YMnO3 (P63cm): theory against experiment

Density: calculated: r²SCAN 5.16 g/cm³; r2SCAN+U 5.12 g/cm³; GGA-PBEsol 5.28 g/cm³ | experiment: 5.14 g/cm³ (hexagonal, single crystal)
Polarization: calculated: r2SCAN+U 6.9 μC/cm² | experiment: 6 μC/cm² (spontaneous polarisation); 5.5 μC/cm² (spontaneous polarisation, hexagonal)
Lattice constant a: calculated: r²SCAN 6.117 Å; GGA-PBE 6.146 Å; BEEF-vdW 6.191 Å; r2SCAN+D4 6.1 Å; LDA 5.973 Å; HSE 6.125 Å; r2SCANh 6.114 Å; MS2 6.101 Å; PBE0 6.124 Å; LAK 6.183 Å; GGA-PBEsol 6.053 Å; SCAN 6.101 Å; r2SCAN+D3 6.097 Å; optB86b-vdW 6.099 Å | experiment: 6.121 Å (hexagonal, 6 K, neutron powder diffraction); 6.146 Å (polycrystal, X-ray diffraction); 6.141 Å (hexagonal)
Lattice constant c: calculated: HSEsol 11.32 Å; r²SCAN 11.44 Å; r2SCAN+D4 11.43 Å; PBE0 11.38 Å; LDA 11.34 Å; r2SCAN0 11.37 Å; GGA-PBEsol 11.41 Å; MS2 11.45 Å; rev-vdW-DF2 11.48 Å; HSE 11.38 Å; GGA-PBE 11.5 Å; LAK 11.54 Å; BLYP 11.59 Å; PBE+U 11.52 Å | experiment: 11.426 Å (single crystal, powder X-ray diffraction of ground crystal); 11.401 Å (hexagonal ferroelectric, 293 K, powder neutron diffraction); 11.505 Å (hexagonal, 298 K)
Curie-Weiss temperature: calculated: r2SCAN+U -89 K | experiment: -475 K (hexagonal)
Band gap: calculated: PBE0 3.40 eV; r2SCAN+D3 1.00 eV; GGA-PBE 0.61 eV; B3LYP 2.88 eV; r2SCAN with its own U and V, on the r2SCAN+U structure 2.07 eV; r²SCAN 0.99 eV; LDA 0.50 eV; GGA-PBEsol 0.55 eV; HSE 2.62 eV; r2SCANh, on the r2SCAN+U structure 2.04 eV; HSEsol 2.62 eV; HSE06+D3 2.68 eV; BEEF-vdW 0.64 eV; LC-ωPBE, on the r2SCAN+U structure 7.99 eV | experiment: 1.35 eV (optical gap, powder, absorption edge); 1.28 eV (optical gap, hexagonal, single crystal, 298 K, absorption edge)